SrGaO(BO3) (Pccn): calculated and measured properties

Volume. Calculations give 14.21 Å³/atom with r2SCAN meta-GGA. In the lab it is 14.18 Å³/atom (diffraction).